First-principles data

PBE+D3(BJ) predicts that the Ge_{Ga} defect in ordered In0.75Ga0.25Se0.75S0.25 (space group No. 156) (1 in 4) (remark: doubtful: the moment doesn't fit the electron count, so bands are partly filled on this k-mesh) has a net μ_spin per cell of 0.735 Bohr magnetons and a maximum site-projected spin moment of 0.078 Bohr magnetons.
MACE-MPA-0 (machine-learned potential) gives a (100)-oriented surface of SnNi3 (space group No. 59) (6.3 Å film) an E_surf of 1.5 J/m^2.
SevenNet-0 (machine-learned potential) predicts that Li2ClF (space group No. 123) has an enthalpy of formation of -2.2 eV/atom.
DFT-PBEsol predicts that a (11-20)-oriented surface of ordered Ga0.5Al0.5Sb (space group No. 160) (6.6 Å film) has an ionization potential (IP) of 4.8 eV.
DFT-PBE predicts that ordered Ge0.75Sn0.25 (space group No. 115) has a DOS within ~0.4 eV of E_F of 0.075 states/eV per atom.
PW91 gives ordered PdTe1.25S0.75 (space group No. 146) a DOS within ~0.4 eV of E_F of 0.571 states/eV per atom.
SevenNet-l3i5 (machine-learned potential) gives a (100)-oriented surface of ordered W0.5Mo0.5N (space group No. 44) (5.7 Å film) an E_surf of 1.7 J/m^2.
DFT (LDA) predicts that Ni2CoSi4Ge2 (space group No. 44) has a DOS within ~0.4 eV of E_F of 0.261 states/eV per atom.
MACE-MPA-0 (machine-learned potential) predicts that NiPt2Ti3Ge3 (space group No. 119) has an elastic constant C44 of 68.20 GPa, a VRH Poisson's ratio of 0.341, a longitudinal wave velocity of the polycrystalline aggregate of 5.053 km/s, a speed of sound (shear waves, polycrystal) of 2.480 km/s and an elastic Debye temperature θ_D of 321.5 K.
DFT-PBE gives a (010)-oriented surface of CSi2 (space group No. 12) (6.5 Å film) a DOS within ~0.2 eV of E_F of 0.236 states/eV per atom.
SevenNet-0+D3(BJ) (machine-learned potential) gives the P_{O} defect (site 2 of 4) in ordered Mg0.25Zn0.75O (space group No. 156) (1 in 16) a substitution energy E_sub of 4.3 eV.
PBE+D3(BJ) gives the P_{S} defect (site 1 of 2) in La2SrS2Se2 (space group No. 9) (25% P) (remark: doubtful) a net μ_spin per cell of 0.500 Bohr magnetons and a maximum site-projected spin moment of 0.262 Bohr magnetons.
DFT (LDA) gives a (110)-oriented surface of Nb2CN (space group No. 123) (8.8 Å film) a DOS within ~0.2 eV of E_F of 0.510 states/eV per atom.
DFT-PBE predicts that a two-dimensional (2D) nanosheet of ordered Zr0.5Ti0.5SnS4 has an ionization potential (IP) of 6.5 eV.
DFT-r2SCAN predicts that a two-dimensional (2D) nanosheet of WSSe (space group No. 160) (2 layers) has a calculated min. direct gap of 1.204 eV. In experiments on WSSe (alloy, P63/mmc), the optical gap is 1.77 eV (1 layer, micro-photoluminescence peak).
HSE06@PBE predicts that a (11-20)-oriented surface of ordered Mg0.25Hg0.25Zn0.5S (space group No. 156) (7.8 Å film) has a calculated min. direct gap of 2.992 eV.
rev-vdW-DF2 gives the In_{W} defect (site 1 of 3) in ordered W0.75Mo0.25Se1.75Te0.25 (space group No. 8) (1 in 6) (remark: doubtful: it includes the strain energy of another functional's geometry) a substitution energy E_sub of 3.6 eV.
PBE+D3(BJ) gives Al substituting for Pb in a sheet of PbO (25% Al) (remark: doubtful) an ionization potential (IP) of 2.7 eV.
DFT-PBEsol gives the neutral V_{Pt} defect in CuPt2Co (space group No. 47) (32-atom cell) an avg. 1NN radial relaxation around the defect (+ outward, − inward) of -0.051 Å and a greatest distance moved by any host atom of 0.093 Å.
DFT-PBEsol gives a (100)-oriented surface of ordered Ge0.5Si0.5O2 (space group No. 113) (8.6 Å film) an E_surf of 1.1 J/m^2.
EAM (force field) gives a (110)-oriented surface of gamma AlTi (6.0 Å film) an E_surf of 1.2 J/m^2.
DFT-HSE06 predicts that a (11-20)-oriented surface of ordered SnS0.5Se0.5 (space group No. 166) (4.1 Å film) has an ionization potential (IP) of 5.2 eV.
PBE+D3(BJ) predicts that a two-dimensional (2D) nanosheet of Sb2SSeTe (space group No. 6) (1 layer) has an electron band mass of 0.13 m_0.
DFT-PBEsol predicts that Se substituting for N (site 1 of 3) in Zr4CN3 (space group P2/m) (1 in 12) has a DOS within ~0.4 eV of E_F of 0.267 states/eV per atom.